Compound  Space group  System  lab value  Functional  Remark  Result
Ga2Si2O7  No. 12  -  -  r²SCAN  -  bulk elastic modulus 191 GPa
MnCo2Ni5  Cmmm  -  -  vdW-DF-C09  doubtful: it includes the strain energy of another functional's geometry  formation enthalpy 0.00 eV/atom
C8H6S2  No. 14  +1.2% shear, axes [001] and [010]  -  r2SCAN+D3(BJ)  -  average distance from each atom to its closest neighbor 1.197 Å; shortest C nearest-neighbour distance 1.078 Å; longest C bond length in the first coordination shell 1.438 Å
La2AgAuO4  No. 2  +1% axial strain in the [010] direction  -  HSE06  -  atomic volume 18.4 A^3/atom
FeCoPd4Ni10  No. 12  -0.5% axial strain in the [010] direction  -  PET-OMat-S (machine-learned potential)  -  total energy per atom referenced to zero strain 0.177 meV/atom; uniaxial stress σ (positive in tension) -0.923 GPa
alpha-quartz SiO2  P3121  -  band gap 9.0 eV (quartz, approximate)  HSE06@PBE  -  theoretical band gap 7.67 eV
BaAuGa  Pnma  on the lattice of CaAuGa  -  PBEsol  -  density of states within about 0.4 eV of the Fermi energy 0.466 states/eV per atom
TaSe2 (tantalum diselenide)  No. 42  +1% (010) biaxial strain  unstrained TaSe2 (phase not stated): band gap 0 eV (a metal, no gap)  HSEsol+SOC  -  theoretical band gap 0.00 eV
ZrGeO4 (zirconium germanate)  No. 88  -  -  r2SCANh  -  theoretical band gap 5.57 eV
NaHS (sodium hydrosulfide)  No. 11  -  NaHS (R-3m): formation enthalpy -56.76 kcal/mol  BEEF-vdW  -  formation enthalpy -0.73 eV/atom
Pb3Cu2SSe4  No. 160  -  -  r²SCAN  -  density of states within about 0.2 eV of the Fermi energy 0.448 states/eV per atom
Fe3Co2Al3  No. 160  -  -  MACE-MPA-0 (machine-learned potential)  -  bulk elastic modulus 179 GPa
Ge3Sn2SeTe4  Imm2  +1% biaxial strain in the (001) plane  -  PBEsol  -  atomic volume 27.6 A^3/atom
Cd3Zn4SSe6  No. 8  +0.75% axial strain in the [010] direction  -  r²SCAN  -  hole effective mass m_h* harmonically averaged over directions 0.299 m_0; total energy per atom referenced to zero strain 0.229 meV/atom; uniaxial stress σ (positive in tension) 0.479 GPa
InAl2BP4  No. 8  -  -  LAK  -  hole effective mass m_h* harmonically averaged over directions 0.430 m_0
Lu3NbO7  No. 63  -  Lu3NbO7 (alloy, Fm-3m): band gap 3.8 eV (absorption edge in optical transmission)  DD-RSH-CAM+SOC  -  theoretical band gap 5.42 eV
KBaHgSb  No. 129  -  -  N12-SX  doubtful  optical constant k at λ = 589 nm 1.973
MgCd2HgS4  No. 121  under uniaxial strain of +1.6% in the [100] direction, other dimensions fixed  -  vdW-DF3-opt2  -  theoretical direct band gap 0.996 eV
PbHgSe2  No. 123  -  -  HSE06  doubtful: it includes the strain energy of another functional's geometry  formation enthalpy -0.05 eV/atom
Al3B4N6As  No. 160  +1.6% (0001) biaxial strain  -  TPSS  -  density of states within about 0.4 eV of the Fermi energy 0.056 states/eV per atom; total energy per atom referenced to zero strain 6.147 meV/atom; average in-plane stress (tensile positive) 6.650 GPa
CoAg2Cu3  No. 156  -  -  MS-PBEl  doubtful  near-E_F spin polarization -28.05 %
Ti2CoPtSi2  No. 160  -  -  SevenNet-0 (machine-learned potential)  doubtful: it relaxed to a cell whose proportions differ from the given one's by over 8%  second-order elastic constant C11 225.5 GPa; second-order elastic constant C12 128.7 GPa; second-order elastic constant C13 135.7 GPa; second-order elastic constant C33 154.9 GPa; second-order elastic constant C44 -48.58 GPa
SbInPAs  No. 160  under 2 GPa pressure  -  rev-vdW-DF2  -  atomic volume 28.7 A^3/atom
Zr6RuRh  No. 139  -  -  HSE06  -  density of states within about 0.2 eV of the Fermi energy 0.638 states/eV per atom